Simulation summary

## Cu2SeS (P-4m2)
r2SCAN results
enthalpy of formation: -0.24 eV/atom

## GaCl (Fm-3m)
r²SCAN+D4 results
enthalpy of formation: -0.71 eV/atom

## orthorhombic Ti2MnCu2O8 (Pmn2_1, #31)
r²SCAN+U results
enthalpy of formation: -2.13 eV/atom

## triclinic PdNiS3 (P-1, #2)
r²SCAN+rVV10 results
enthalpy of formation: -0.26 eV/atom

## rhombohedral Nb2TiCaBa4O12 (R3m, #160)
r2SCAN results
enthalpy of formation: -3.29 eV/atom

## orthorhombic Cu3BiS4 (Pmn2_1, #31)
r2SCAN results
enthalpy of formation: -0.29 eV/atom

## tetragonal Cu2ZrHf (P4mm, #99)
r2SCAN results
enthalpy of formation: -0.14 eV/atom

## orthorhombic Bi2SnCs5P (Pnma, #62)
r²SCAN+rVV10 results
enthalpy of formation: -0.52 eV/atom

## La6Y5ScO18 (P21/c)
r2SCAN results
enthalpy of formation: -3.77 eV/atom

## monoclinic Ti3LiN4 (C2/m, #12)
r2SCAN results
enthalpy of formation: -1.73 eV/atom

## orthorhombic ScSbS3 (Pnma, #62)
r²SCAN+D4 results
enthalpy of formation: -1.27 eV/atom

## BaAgSb (P63/mmc)
r2SCAN results
enthalpy of formation: -0.93 eV/atom

## trigonal NbZr5N5H2 (P3m1, #156)
r2SCAN results
enthalpy of formation: -1.47 eV/atom

## Pt3Bi2S2 (I213)
r2SCAN results
enthalpy of formation: -0.38 eV/atom

## hexagonal CoLi2Si3 (P6_3/mmc, #194)
r2SCAN results
enthalpy of formation: -0.30 eV/atom

## rhombohedral PbGeTe2 (R3m, #160)
r2SCAN results
enthalpy of formation: -0.23 eV/atom

## trigonal V2AgKTe2O12 (P-3, #147)
r²SCAN+U results
enthalpy of formation: -1.60 eV/atom

## ilmenite-type NbNaO3
r2SCAN results
enthalpy of formation: -2.74 eV/atom
experiment: NbNaO3 (Pbcm): formation enthalpy -1315.9 kJ/mol, or -2.7277 eV/atom (298 K)

## Zn4GaAl (P-3m1)
r2SCAN results
enthalpy of formation: 0.05 eV/atom

## trigonal HgBe2P2 (P-3m1, #164)
r²SCAN+rVV10 results
enthalpy of formation: -0.03 eV/atom

## monoclinic Mo3Cs2O10 (C2/c, #15)
HSE06 results
enthalpy of formation: -2.06 eV/atom
experiment: formation enthalpy -3075 kJ/mol (monoclinic, powder, 298.15 K, solution calorimetry)

## Zn5Si3P6Te2 (I-43m)
r²SCANh results
enthalpy of formation: -0.39 eV/atom

## orthorhombic HfSc2Se4 (Cmmm, #65)
r2SCAN results
enthalpy of formation: -1.77 eV/atom

## orthorhombic CSe2 (Cmce, #64)
rev-vdW-DF2 results
enthalpy of formation: 0.74 eV/atom